Calculated properties

In the lab, SnFe3 (P63/mmc) shows a volume of 13.98 Å³/atom (diffraction). When SnFe3 (Pmmn, no. 59) is calculated with DFT (r2SCAN), the mean atomic volume is 14.2 A^3/atom.

We ran BEEF-vdW against the same mixture relaxed again on Cs4SiBr3 (I-43m) (compare: mixture) and found that its BEEF-vdW energy relative to the mixture of competing phases is 13 meV per atom.

When CuMnP (Pnma, no. 62) is calculated with DFT (r2SCAN), the B0 is 101 GPa.

When RuSe2 (pyrite type, Pa-3) is measured, the formation enthalpy is -161.5 kJ/mol (298 K). We ran r²SCAN+rVV10 on RuSe2 (P21/m) (no spin) and found that its ΔHf is -0.41 eV atom⁻¹.

When HfTiMn4 (F-43m) (double counting: fixed, bands: pbesol, kelvin: 600) is calculated with PBEsol+DMFT at 600 K with a fixed double counting, paramagnetic, the DMFT gap in the paramagnetic phase is 0.0 eV, the DFT+DMFT mass enhancement factor is 1.63, the Sommerfeld constant per formula unit calculated within DMFT is 43.3 mJ/(mol K²), the largest long-lived local moment along one axis in paramagnetic DMFT is 0.64 μ_B and the maximum root-mean-square z component of the instantaneous local moment in DMFT is 2.09 μ_B.

We ran DFT (r2SCAN) on VNiC (P-1) (remark: the magnetic order is undecided) and found that its maximum magnetic moment on an individual atom is 0.81 μ_B, its Js is 0.17 T, its unsigned degree of spin polarisation at EF is 35 % and its energy change from FM to the most stable non-FM ordering is 0.0 meV per magnetic atom.

We ran r²SCAN+U on Mn2ZnCu4O8Te (C2/m, no. 12) and found that its B0 is 111 GPa.

When MnTi2O6 (Pbcn) is calculated with hybrid DFT (HSE06) (remark: the magnetic order is undecided), the maximum magnetic moment on an individual atom is 2.58 μ_B, the Js is 0.40 T and the energy change from FM to the most stable non-FM ordering is 0.0 meV per magnetic atom.

When VSn3O5 (C2/m, no. 12) is calculated with r²SCAN+U+rVV10 (remark: the magnetic order is undecided), the maximum magnetic moment on an individual atom is 0.71 μ_B, the Js is 0.00 T and the energy change from FM to the most stable non-FM ordering is 0.0 meV per magnetic atom.

We ran r²SCAN+rVV10 on Zn2TeSe (R3m) and found that its calculated density is 5.55 g/cc, its energy relative to the most stable decomposition products is 31 meV per atom and its cohesive energy (E_coh) is 2.79 eV atom⁻¹.

We ran DFT (r2SCAN) on AlCo3O6 (R3, no. 146) and found that its calculated density is 5.87 g/cc, its energy relative to the most stable decomposition products is 20 meV per atom and its cohesive energy (E_coh) is 5.26 eV atom⁻¹.

When In3Pd2Co4Sc3 (P-3m1, no. 164) is calculated with DFT (r2SCAN), the mean atomic volume is 16.2 A^3/atom.

We ran DFT (r2SCAN) on a (100) slab of Al2GaScO6 (Cm, no. 8) and found that its surface formation energy is 0.70 J/m2.

When LiCa3RuO6 (R-3c) is calculated with DFT (r2SCAN), the mean atomic volume is 11.9 A^3/atom.

When Be4Al7BO16 (P1) is calculated with hybrid DFT (HSE06), the theoretical bandgap is 8.48 eV.

When Be2CON2 (Pmn21, no. 31) is calculated with DFT (r2SCAN), the mean atomic volume is 7.2 A^3/atom.

We ran DFT (r2SCAN) on a (110) slab of ZrScMnS4 (Imma, no. 74) and found that its surface formation energy is 0.63 J/m2.

We ran r²SCAN+rVV10 on Sn3SbAs (P-3m1, no. 164) and found that its magnetic moment per atom is 0.00 μB/atom.

When IrTiMg2K4O6F6 (I4/mmm, no. 139) is calculated with r²SCAN+rVV10, the mean atomic volume is 12.1 A^3/atom.

When Ga6PdCr5 (Immm, no. 71) (double counting: fixed, bands: pbesol, kelvin: 600) is calculated with PBEsol+DMFT at 600 K with a fixed double counting, paramagnetic, the DMFT gap in the paramagnetic phase is 0.0 eV, the largest long-lived local moment along one axis in paramagnetic DMFT is 3.55 μ_B and the maximum root-mean-square z component of the instantaneous local moment in DMFT is 3.78 μ_B.

We ran DFT (r2SCAN) on Ti8Ni2CaNaN12 (C2/m, no. 12) and found that its ΔHf is -1.40 eV atom⁻¹.

We ran r²SCAN+U on Mo2TaO6 (P42nm, no. 102) and found that its mean atomic volume is 11.8 A^3/atom.

When KMgSb (P4/nmm) is calculated with HSEsol, the theoretical bandgap is 1.88 eV.

When BiAg2XeF11 (C2/c, no. 15) is calculated with hybrid DFT (HSE06), the theoretical smallest valence-to-conduction band separation at the same k-point is 1.36 eV.